Computed values

formula & space group & system & method & remark & result & measured \\
\hline
ZrSi7C5Ge3 & Pm, #6 & - & PET-OMat-S (machine-learned potential) & - & V/N 13.7 A^3/atom & - \\
YInN2 & P-4m2 & - & MACE-MPA-0+D3(BJ) (machine-learned potential) & - & lowest optical-branch frequency at the BZ center (negative for an imaginary mode) 124.1 1/cm & - \\
MgZn2 intermetallic & C2/c, #15 & - & DFT (r2SCAN) & - & volumetric mass density 5.282 g/cm^3; ⟨dNN⟩ 2.720 Å; cell length a 8.475 Å; cell length b 4.744 Å; length of lattice vector c 5.761 Å; conventional unit cell angle β 122.6 degrees & MgZn2 (η', distorted Ni2In (B8_2) type, P21/m): density 4.34 g/cm³ (density from lattice constants, precipitate in Al-Zn-Mg alloy, electron diffraction) \\
Sr2TiRuO6 & P4/mmm & - & DFT (r2SCAN) & - & electronic density of states near the Fermi level (within about 0.2 eV) 0.381 states/eV per atom & - \\
InGaAlP3 & Cm & - & r²SCAN+D3(BJ) & - & theoretical bandgap 1.84 eV & - \\
ordered Ta0.25Nb0.75P & Pmmm, #47 & - & DFT-PBEsol & - & V/N 15.8 A^3/atom & - \\
ordered AlTe0.5Se0.5 & - & two-dimensional crystal & DFT-PBEsol & doubtful & VBM depth below vacuum 5.55 eV & - \\
PdMnS2 & Pmm2 & - & PET-OMat-S (machine-learned potential) & not the ground state & formation energy per atom -0.39 eV per atom & - \\
β-quartz SiO2 & - & biaxial ε∥ = +2%, (0001) plane & PET-OMAD-S (machine-learned potential) & - & energy difference ΔE with respect to the unstrained lattice 4.751 meV atom⁻¹; average in-plane normal stress (+ tensile, − compressive) 2.734 GPa & - \\
ZrNbNi2 intermetallic & Pm, #6 & -2.4% strain applied along the [010] axis & PET-OMAD-S (machine-learned potential) & - & V/N 15.1 A^3/atom & - \\
GaAs (gallium arsenide) & - & - & GW (G₀W₀@PBE) & - & theoretical direct gap Eg,dir 1.356 eV & band gap 1.43 eV (bulk) \\
Ti3Ru5 intermetallic & Im-3m, #229 & fixed Ti3Fe5 cell & PW91 & - & electronic density of states near the Fermi level (within about 0.2 eV) 0.916 states/eV per atom; DOS spin polarization near EF -9.04 %; maximum local spin moment 0.508 Bohr magnetons & - \\
ordered WSe1.25Te0.75 & P3m1, #156 & - & DFT (LDA) & - & electron band mass 0.47 m₀ & - \\
ordered MgS0.5Se0.5 & P-4m2, #115 & - & DFT-PBEsol & - & bulk elastic modulus 53 GPa & - \\
Nb2C (niobium carbide) & Fd-3m, #227 & - & PET-OMat-S (machine-learned potential) & - & formation energy per atom -0.43 eV per atom & Nb2C (phase not stated): formation enthalpy -186.3 kJ/mol (298 K) \\
Nb2MoN3 (niobium molybdenum nitride) & P-3m1, #164 & - & DFT-PBE & - & V/N 10.6 A^3/atom & - \\
CuPbO2 & P4mm & - & DFT-PBE & - & average electron speed at the Fermi level 4.998 10⁵ m/s & - \\
K4Sb2O5 & Amm2 & -1.2% uniaxial strain along [001] & DFT-PBE & - & applied uniaxial stress (σ > 0 for tension) -0.435 GPa & - \\
ordered Si0.25Ge0.75O2 & C2, #5 & +3% uniaxial deformation along [100], cell otherwise fixed & DFT (r2SCAN) & - & orientationally averaged effective hole mass (harmonic average) 2.818 m₀; energy difference ΔE with respect to the unstrained lattice 1.777 meV atom⁻¹; applied uniaxial stress (σ > 0 for tension) 1.312 GPa & - \\
ordered InP0.25As0.75 & Pmm2, #25 & biaxial ε∥ = +1.2%, (001) plane & GFN1-xTB (tight binding) & - & energy difference ΔE with respect to the unstrained lattice 1.178 meV atom⁻¹; average in-plane normal stress (+ tensile, − compressive) 0.588 GPa & - \\
ordered Ga0.75Al0.25N & P3m1, #156 & +1% strain applied along the [0001] axis & GW (G₀W₀@PBE) & - & theoretical bandgap 3.25 eV & Ga0.75Al0.25N (alloy, P63mc): band gap 3.95 eV (film, 106 nm, 300 K, spectroscopic ellipsometry) \\
layered LiNbO2 & - & under 1.5 GPa & DFT-PBE & - & electron band mass 1.71 m₀ & - \\
BaSr2MgSn2O8 & P-3m1, #164 & - & DFT-PBE & - & formation energy per atom -2.20 eV per atom & - \\
Ga5PAsSb3 & R3m, #160 & - & DFT (r2SCAN) & doubtful: it includes the strain energy of another functional's geometry & formation energy per atom -0.27 eV per atom & - \\